Simulation summary

EuTiO3 (Pm-3m); r²SCAN; formation energy -3.45 eV/atom
LuCd4O(BO3)3 (Cm); vdW-DF3-opt2; formation energy -2.16 eV/atom
chalcopyrite silver aluminum selenide; SCAN; formation energy -0.70 eV/atom
FeGa3 (iron trigallide) (P4_2/mnm); r²SCAN; formation energy -0.10 eV/atom; vs measured: formation enthalpy -99.2 kJ/mol (powder, 298 K, direct synthesis calorimetry)
A15 niobium-germanium (Pm-3n); r2SCAN+rVV10; formation energy -0.35 eV/atom
Magnéli phase tetratitanium heptoxide; r2SCAN+D3; formation energy -3.28 eV/atom; vs measured: formation enthalpy -3389.6 kJ/mol, or -3.1937 eV/atom (298 K)
γ-silver tungstate (Fd-3m); PBE0; formation energy -1.27 eV/atom; vs measured: Ag2WO4 (phase not stated): formation enthalpy -221.2 kcal/mol (298 K)
InI (indium(I) iodide) (Cmcm); revPBE+D3; formation energy -0.46 eV/atom; vs measured: formation enthalpy -116.3 kJ/mol, or -0.6027 eV/atom (298 K)
monoclinic TaNi3; BEEF-vdW; formation energy -0.34 eV/atom
La2O2Te (lanthanum oxytelluride) (I4/mmm); rev-vdW-DF2; formation energy -3.14 eV/atom
cotunnite-type calcium hydride; PBE0; formation energy -0.63 eV/atom; vs measured: formation enthalpy -186 kJ/mol (orthorhombic)
orthorhombic ytterbium ferrite; r2SCAN+rVV10; formation energy -2.65 eV/atom
AuCl3 (gold(III) chloride) (P2_1/c); r2SCANh; formation energy -0.40 eV/atom; vs measured: formation enthalpy -118 kJ/mol (monoclinic, 298.15 K)
alpha-lanthanum sulfide; revPBE; formation energy -2.14 eV/atom; vs measured: formation enthalpy -1184.1 kJ/mol (rhomb, 298 K)
Bi3O4Cl (C2/c); r2SCAN+rVV10; formation energy -1.41 eV/atom
CeRhIn5 (P4/mmm); GGA-PBE; formation energy -0.44 eV/atom
CaTa2O6 (calcium metatantalate) (Pnma); r2SCAN0; formation energy -3.33 eV/atom
AgPd(IO3)3 (P-1); GGA-PBE (remark: it relaxed far from the starting structure); formation energy -0.26 eV/atom
beta-uranium trioxide; GGA-PBEsol; formation energy -2.94 eV/atom; vs measured: formation enthalpy -292.6 kcal/mol (β, 298 K, solution calorimetry)
AlTi4N3 (P63/mmc); GGA-PBE; formation energy -1.47 eV/atom
Ir2S3 (Pbcn); B3LYP; formation energy -0.51 eV/atom; vs measured: formation enthalpy -234 kJ/mol
omeiite (OsAs2) (Pnnm); PBE0; formation energy -0.39 eV/atom
YAu3 (Pmmn); PET-OMat (a learned potential that was trained on PBE), at its own relaxed structure and not DFT's; formation energy -0.74 eV/atom
RbAuI3 (C2/m); LAK; formation energy -0.80 eV/atom